HSE03 predicts that Hg2ZnSeTe2 in Cm has a theoretical band gap of 0.29 eV. DFT-HSE06 gives a (110)-cut slab of Mg-Ag-Bi compound MgAgBi (about 12 Å thick) a theoretical band gap of 0.00 eV. evGW0@PBEsol gives In8Se7S in R3m a theoretical band gap of 1.19 eV. DFT-HSE06 gives a (010)-cut slab of manganese silver aluminum sulfide Mn2Ag2AlS6 (about 10 Å thick (on the ordered crystal's own axes)) (remark: doubtful: the cells may be in different spin or electronic states, so their differences needn't come from the stated change) a theoretical band gap of 0.58 eV. DFT-PBEsol predicts that the iron sulfide Fe5S4 in I4/m has a theoretical band gap of 0.00 eV. HSE12s predicts that the Co-Pt compound CoPt3 in R-3m has a theoretical band gap of 0.00 eV. DFT (LDA) gives the (100) surface plane of titanium gallium nitride Ti3GaN in P4/mbm (5.7 Å film) a theoretical band gap of 0.00 eV. HSEsol+SOC gives the (010) surface plane of scandium bismuth oxide ScBiO3 in P2_1/c (11.1 Å film) a theoretical band gap of 2.99 eV. DFT-HSE06 gives the sodium lithium platinum oxide Na3LiPtO4 in Cm (remark: doubtful: a missing or small moment may come from starting with too little spin, or none) a theoretical band gap of 0.86 eV. HSE06+D3 predicts that a sheet of In2S3 in Cm (3 layers) has a theoretical band gap of 1.99 eV. In the lab, bulk In2S3 (beta, tetragonal, I41/amd) shows a band gap of 2.0 eV (single crystal, optical absorption). HISS predicts that Nb8Ge in Fmmm has a theoretical band gap of 0.00 eV. DFT-r2SCAN gives the (100) surface plane of ordered In0.2Al0.8N in I-4 (10.6 Å film) a theoretical band gap of 1.13 eV. Measurements on In0.2Al0.8N (alloy, P63mc) find a band gap of 4.24 eV (film, along c, 300 K, spectroscopic ellipsometry). DFT-HSE06 predicts that the (110) surface of MnFeNiGa in F-43m (8.0 Å film) has a theoretical band gap of 0.00 eV. MN15-L predicts that the vanadium sulfide VS3 in P-1 has a theoretical band gap of 0.39 eV. r2SCAN+rVV10 gives In7GaSe5S3 in Pm a theoretical band gap of 0.99 eV. DFT-HSE06 gives the (010) surface of Ba2GeO2S2 in P21/m (12.2 Å film) a theoretical band gap of 4.35 eV. vdW-DF2 predicts that the (001) surface of MgMnF4 in C2/c (3.6 Å film) has a theoretical band gap of 2.53 eV. DFT-r2SCAN gives delafossite LaCuO2 a theoretical band gap of 2.78 eV. PBEsol+DMFT gives the (100) surface plane of Ca-Pd-Bi compound CaPdBi in Pnma (7.4 Å film) a theoretical band gap of 0.00 eV. SG4 gives L12 Au3Cu a theoretical band gap of 0.00 eV. Experimentally, it has a band gap of 0 eV (ordered L1_2, metallic, no gap). DFT-HSE06 gives the (001) surface of SrPd2Sb in Pnma (9.5 Å film) a theoretical band gap of 0.00 eV. DFT-r2SCAN predicts that MgCdHg2Te4 in R3m has a theoretical band gap of 0.33 eV. HSE12 predicts that a (100)-cut slab of platinum monoboride (about 8 Å thick, with Ni for the outermost Pt) has a theoretical band gap of 0.00 eV. HSE06+D3(BJ) predicts that the hafnium titanium telluride HfTi2Te6 in P-31m has a theoretical band gap of 0.00 eV.